Calculated properties

Task: estimate the PBEsol result for rhombohedral LiCoIrSi [#166] (m/n superlattice, m = 2, n = 2).
Answer: ΔHf -0.6 eV per atom

Q: What does PET-OMat-S (machine-learned potential) give for tetragonal TiSiO4 [#109]?
A: The cell volume per atom is 9 Å3/atom.

Q: What does LDA give for a nanosheet of Ti2PSe2 (parallel bilayer, Se-on-Ti stacking)?
A: The near-Fermi-level density of states (DOS, window half-width ≈ 0.2 eV) is 0.412 states/eV per atom.

Q: What does HSE06 give for tetragonal CaGeN [#129]?
A: The cell volume per atom is 16 Å3/atom.

In the lab, Lu (P63/mmc) shows a band gap of 0 eV (a metal, no gap).
Task: estimate the optB88-vdW result for hcp Lu.
Answer: calculated band gap Eg 0.0 eV

Q: What does r²SCAN give for orthorhombic LaPdAl2 [#63]?
A: The cell volume per atom is 22 Å3/atom.

In the lab, USbTe (P4/nmm) shows a saturation moment per atom of 0.6433 μB (2 K, vibrating-sample magnetometry).
Task: estimate the r²SCAN result for tetragonal USbTe [#129].
Answer: magnetic moment per atom 0.9 μB per atom

Task: estimate the OFR2 result for rhombohedral Ca4CdSn2 [#166].
Answer: near-Fermi-level density of states (DOS, window half-width ≈ 0.4 eV) 0.235 states/eV per atom

In the lab, SiS2 (I-42d) shows a volume of 21.34 Å³/atom (diffraction).
Task: estimate the PBEsol result for tetragonal SiS2.
Answer: cell volume per atom 22 Å3/atom

Task: estimate the MACE-MPA-0 (machine-learned potential) result for tetragonal Nb2CrIr [#123].
Answer: ΔHf -0.2 eV per atom

Task: estimate the SevenNet-0 (machine-learned potential) result for Li4CaPbP2H2 [Amm2] (1 + 1 superlattice).
Answer: ΔHf -0.5 eV per atom

Task: estimate the r²SCAN+D3(BJ) result for triclinic ZrTiCl4Br4 [#2] (m/n superlattice, m = 2, n = 2).
Answer: calculated band gap Eg 2.2 eV